Computed values

crystal; space group; system; theory; remark; result; expt.
rhombohedral S3SnZn; R-3, #148; -; MACE-MPA-0 (machine-learned potential); -; cell volume per atom 23.4 Å^3/atom; -
rhombohedral In3O6V; R3, #146; spins alternating (10-10) planes; DFT-PBEsol; -; magnetic moment per atom 0.00 Bohr magnetons per atom; -
orthorhombic MoPt2; Immm, #71; -1% biaxial strain in the (010) plane; PBEsol+DMFT; -; "largest lasting magnetic moment of any d shell in the paramagnetic regime 0.093 μB; largest instantaneous d-shell moment m_inst 1.782 μB; mass enhancement m*/m 1.079"; -
monoclinic BN8ScY6; P2/m, #10; -; SCAN; -; calculated E_gap 0.74 eV; -
tetragonal Bi2O6RuSc; P4/mmm, #123; on the lattice of Bi2RuFeO6; DFT (LDA); -; mean density of states in a window of roughly ±0.2 eV centred on EF 0.484 states/eV per atom; -
Fe3Al2B2; Cmmm; -; DFT-PBEsol; -; "mean density of states in a window of roughly ±0.2 eV centred on EF 0.626 states/eV per atom; degree of spin polarisation around EF 11.39 %; maximum local spin moment 1.003 μB"; -
CrNi3Al2; Cmmm; spins parallel; DFT-PBEsol; -; "cell length a 4.058 Å; lattice parameter b 12.19 Å; c 2.843 Å; crystal density 6.662 g/cm^3; mean nearest-neighbour (NN) spacing 2.465 Å"; -
monoclinic I2Pb3SeTe; Cm, #8; -; DFT-HSE06; -; mean bond length between the Te site and its 5 nearest neighbours 3.184 Å; -
LiCuAg3Zn4; Imm2; +0.5% biaxial strain in the (010) plane; DFT-r2SCAN; -; "cell length a 3.977 Å; lattice parameter b 8.093 Å; c 8.257 Å; crystal density 8.191 g/cm^3; mean nearest-neighbour (NN) spacing 2.617 Å; minimum first-shell distance around Li 2.603 Å"; -
trigonal Pb3SSe5Sn3; P3m1, #156; -; DFT-HSE06; -; effective mass of electrons 0.18 m0; -
tetragonal Ga6Sr; P4/mmm, #123; -; PET-OMat-S (machine-learned potential); -; ΔHf -0.26 eV per atom; -
monoclinic Al2FeSr; P2_1/m, #11; -; DFT-HSE06; -; calculated E_gap 0.00 eV; -
tetragonal Cu2HfMgTe4; I-42m, #121; -; DFT-r2SCAN; -; cell volume per atom 29.8 Å^3/atom; -
Rb2Cu2STe; Amm2; -; PBEsol+D3(BJ); -; effective mass of electrons 0.37 m0; -
double perovskite Ba2CdO6W; -; -; SevenNet-l3i5 (machine-learned potential); -; bulk elastic modulus 117 GPa; -
monoclinic As3Cd2PSi2; Cm, #8; P1 order with 50% unlike pairs; DFT-r2SCAN; -; "mean density of states in a window of roughly ±0.4 eV centred on EF 0.101 states/eV per atom; configurational energy (C2 ordering taken as zero) 97.96 meV per atom"; -
Sr2AgO2I; R-3m; on the lattice of Sr2AgO2Br; DD-r2SCANH; -; calculated E_gap 4.53 eV; -
monoclinic As2SSe2; C2/m, #12; -; r2SCAN+D3(BJ); -; "hole effective mass (harmonic mean over directions) 0.443 m0; median of the optical transition energies 3.119 eV"; -
hexagonal Ge2Pd6Sc; P-62m, #189; -; DFT-r2SCAN; -; "mean density of states in a window of roughly ±0.2 eV centred on EF 0.257 states/eV per atom; G_VRH 41.06 GPa; aggregate Young's modulus Y (VRH) 112.8 GPa; elastic constant C11 224.5 GPa; elastic constant C12 151.4 GPa; elastic constant C13 121.8 GPa"; -
cubic NNi8; Fm-3m, #225; spins alternating (001) planes; DFT-r2SCAN; -; "mean density of states in a window of roughly ±0.2 eV centred on EF 1.157 states/eV per atom; degree of spin polarisation around EF -50.42 %; maximum local spin moment 0.795 μB"; -
rhombohedral BaGeRhSr; R3m, #160; -; DFT-r2SCAN; -; ΔHf -0.57 eV per atom; -
trigonal Ag3As2Ce; P-3m1, #164; -; SevenNet-0 (machine-learned potential); -; lowest zone-centre optic mode frequency (negative when imaginary) 54.05 cm^-1; -
rhombohedral Be3Hg2Se5; R3m, #160; -; DFT-r2SCAN; -; cell volume per atom 21.7 Å^3/atom; -
BiGaWO6; P312; -; DFT-HSE06; doubtful: two programs disagree under PBEsol; ΔHf -1.81 eV per atom; -
hexagonal Ni3C (nickel carbide); P6_322, #182; -; DFT-PBEsol; -; cell volume per atom 9.5 Å^3/atom; -
rhombohedral C3LuNY7; R3m, #160; at 3 GPa; r2SCAN+SOC; -; mean density of states in a window of roughly ±0.4 eV centred on EF 0.662 states/eV per atom; -
triclinic CHfN2Ti3; P1, #1; -2.4% uniaxial strain along [100]; OFR2; -; calculated E_gap 0.00 eV; -
rhombohedral CoFe6; R-3m, #166; -; MEAM (force field); -; "elastic constant C44 71.10 GPa; νH 0.306; longitudinal sound velocity vl (polycrystalline) 6.098 km s⁻¹; isotropic aggregate VS 3.226 km s⁻¹; Debye temperature derived from elastic moduli 473.3 K"; -
tetragonal BiCd2Rb2Sb; P4mm, #99; on the lattice of Rb2Cd2AsBi; DFT-PBEsol; -; bulk elastic modulus 31 GPa; -
monoclinic Ba2Si3O8 (dibarium trisilicate); P2_1, #4; -0.75% biaxial strain in the (001) plane; rigid-ion Morse (force field); -; cell volume per atom 15.9 Å^3/atom; unstrained Ba2Si3O8 (P21): volume 15.67 Å³/atom (diffraction)
orthorhombic AlMgRu; Amm2, #38; -; DFT-HSE06; without LO-TO splitting; highest phonon wavenumber at q = 0 (without LO–TO splitting) 442 cm^-1; -
monoclinic Ag3AuK4S8Zr2; C2, #5; +1.6% uniaxial strain along [001]; DFT-r2SCAN; -; calculated E_gap 2.02 eV; -